Computed values

Within DFT-r2SCAN, Cd5SSeTe3 (R3m) (-1.6% uniaxial strain along [0001]) is found to have a cell volume per atom of 31.7 Å³ per atom.
CuScSi (P63/mmc, No. 194) ((0001) in-plane biaxial strain of -0.8%) was studied in DFT (LDA), where its cell volume per atom equals 14.9 Å³ per atom.
Within PET-MAD-S 1.6 (machine-learned potential), AgGa2Pt2Zn2 (R-3m, No. 166) is found to have a cell volume per atom of 15.9 Å³ per atom.
zinc-blende CdSe (F-43m) was studied in DFT (LDA), where its cell volume per atom equals 27.2 Å³ per atom. In experiments on CdSe (P63mc), the volume is 28.05 Å³/atom (diffraction).
CaCdCu4O6 (Pmm2) (-3% biaxial strain in the (100) plane) was studied in PET-OMAD-S (machine-learned potential), where its cell volume per atom equals 11.4 Å³ per atom.
Within DFT-HSE06, SnZnZr2 (I4/mmm, No. 139) is found to have a cell volume per atom of 20.2 Å³ per atom.
CGaMo2 MAX phase (P63/mmc, No. 194) was studied in DFT-PBEsol, where its cell volume per atom equals 13.0 Å³ per atom.
AcF6Ga (R-3m, No. 166) (P = 8 GPa) was studied in DFT-PBEsol, where its cell volume per atom equals 11.9 Å³ per atom.
Au3Zn2Al (Cmmm) (at 10 GPa) was studied in DFT-r2SCAN, where its cell volume per atom equals 14.8 Å³ per atom.
Co2In3Ta3 (P-62m, No. 189) was studied in DFT-HSE06, where its cell volume per atom equals 17.2 Å³ per atom.
Within BEEF-vdW, As2O3 (R3m, No. 160) is found to have a cell volume per atom of 19.5 Å³ per atom. In experiments on As2O3 (P21/c), the volume is 15.41 Å³/atom (diffraction).
Within SevenNet-0 (machine-learned potential), AlNi2 (Fd-3m, No. 227) is found to have a cell volume per atom of 12.3 Å³ per atom.
Ti4MoCu3 (P4/mmm) was studied in DFT-PBEsol, where its cell volume per atom equals 14.4 Å³ per atom.
KRbAl2Si2 (P4mm) was studied in DFT-r2SCAN, where its cell volume per atom equals 26.2 Å³ per atom.
Mg3Zn3SSe2Te3 (Pm) was studied in MACE-MPA-0 (machine-learned potential), where its cell volume per atom equals 27.9 Å³ per atom.
NbO (Pm-3m, No. 221) ((110) in-plane biaxial strain of +1%) was studied in DFT-HSE06, where its cell volume per atom equals 12.5 Å³ per atom. In the lab, unstrained NbO (Pm-3m) shows a volume of 12.44 Å³/atom (diffraction).